DFT results

Q: What does HSE06 give for AuAl [P21/m] (+1.5% uniaxial strain along [001])?
A: The computed band gap is 0.00 eV.
Experimentally, unstrained AuAl (monoclinic B31, P21/m) has a band gap of 0 eV (metallic, no gap).

Task: estimate the HSE06 result for Pd6Ag2B [No. 225].
Answer: computed band gap 0.00 eV

Task: estimate the r²SCAN result for MgTaPt2 [No. 225].
Answer: computed band gap 0.00 eV

Task: estimate the rev-vdW-DF2 result for ordered Ta0.75Nb0.25Al3 [No. 229].
Answer: computed band gap 0.00 eV

Q: What does PBEsol give for RhNiAgIr3 [No. 38]?
A: The computed band gap is 0.00 eV.

Q: What does PBEsol+DMFT give for ScVO3 [Pnma] (+0.5% uniaxial strain along [010])?
A: The computed band gap is 0.77 eV.

Task: estimate the mTASK result for C28H16N2 [No. 15] (under +3.6% shear between [010] and [001]).
Answer: computed band gap 1.92 eV

Task: estimate the WC result for Y4Sb3S [No. 25] (in the Y4Sb3Se lattice).
Answer: computed band gap 0.00 eV

Q: What does OFR2 give for C5H6N2S5 [No. 2]?
A: The computed band gap is 0.98 eV.

Task: estimate the HSE06+D3(BJ) result for C22H12Se4 [No. 2].
Answer: computed band gap 2.23 eV

Task: estimate the PBEsol result for Nb11Ta [No. 65] (at 3 GPa).
Answer: computed band gap 0.00 eV

Task: estimate the r²SCAN result for ZrPd2Ga [No. 225].
Answer: computed band gap 0.00 eV

Q: What does PBEsol+SOC give for Cs2RhCl2Br4 [No. 139]?
A: The computed band gap is 0.00 eV.

Q: What does OFR2 give for WP2 [Cmc21] (+6.75% shear strain between [001] and [100])?
A: The computed band gap is 0.00 eV.
Experiment gives unstrained WP2 (Cmc21) a band gap of 0 eV (a metal, no gap).

Q: What does GW (G0W0 from PBE) give for C14H10Br2 [No. 14] (at 0.5 GPa)?
A: The computed band gap is 5.70 eV.

Task: estimate the PBEsol+SOC result for TaCo2 [No. 227] (biaxially strained by +1.5% in the (001) plane).
Answer: computed band gap 0.00 eV

Task: estimate the r²SCAN result for eta-AuSn4 [No. 68] (under +3.6% shear between [001] and [100]).
Answer: computed band gap 0.00 eV

Task: estimate the evGW@r²SCAN result for antifluorite Rb2O (at 1 GPa).
Answer: computed band gap 3.65 eV

Q: What does HSE06 give for In3Ga2P3Sb2 [No. 44] (in the In3Ga2As3Sb2 lattice)?
A: The computed band gap is 0.16 eV.

Task: estimate the HSE06@PBE result for YAl3B2N6 [P3m1] (at 10 GPa).
Answer: computed band gap 2.81 eV

Task: estimate the SOGGA11-X result for Al6TeO12 [No. 148].
Answer: computed band gap 8.03 eV

Task: estimate the HLE17 result for Hf2NbGe2 [P4/mbm].
Answer: computed band gap 0.00 eV

Task: estimate the WC result for Sr2Bi2O2Se3 [No. 12].
Answer: computed band gap 1.19 eV

Task: estimate the GLLB-SC result for SbAs3Se6 [No. 11] (+1.6% strain along the [100] axis, no transverse cell relaxation).
Answer: computed band gap 1.06 eV